| compound | space group | system | experiment | theory | remark | result |
|---|---|---|---|---|---|---|
| tetragonal Zr2Al | #140 | uniaxial [100] strain of +4.5% | - | DFT-PBEsol | - | lowest optical phonon at the zone centre (negative if imaginary) 64.67 cm⁻¹ |
| tetragonal BeGaAlTe4 | #82 | - | - | DFT-HSE06 | - | lowest optical phonon at the zone centre (negative if imaginary) 72.50 cm⁻¹ |
| tetragonal PbGe3 | #122 | - | - | DFT-r2SCAN | - | lattice constant a 6.020 Å; lattice constant c 11.91 Å; density 6.543 g/cm³; mean distance to the nearest neighbour 2.541 Å; mean distance from Pb to its 4 nearest neighbours 2.726 Å |
| Ba4PI5 | C2/m | - | - | DFT-PBEsol | - | bulk modulus 13 GPa |
| Hg2Br3I | Pmm2 | - | - | HSE06+D3(BJ) | - | volume 33.6 Å³/atom |
| monoclinic CoFI | #11 | - | - | r²SCAN+rVV10 | - | formation energy -1.29 eV/atom |
| anti-CdCl2-type Y2C | - | (0001) in-plane biaxial strain of +0.8% | unstrained Y2C (R-3m): volume 22.71 Å³/atom (diffraction) | HSE12s | - | volume 23.4 Å³/atom |
| GeSi3 | P3m1 | - | - | DFT-HSE06 | - | calculated smallest direct gap 1.384 eV |
| CaPdSb2O6 | R3 | - | - | DFT-PBEsol | without LO-TO splitting | highest zone-center phonon 673 cm-1 |
| V3AgCu | I4mm | - | - | PET-OMat-S (machine-learned potential) | - | formation energy 0.11 eV/atom |
| trigonal RaPbSeO6 | #149 | - | - | DFT-PBEsol | - | formation energy -1.30 eV/atom |
| SrCa5O6 | C2/m | - | - | DFT-PBEsol | - | static dielectric constant 17.4 |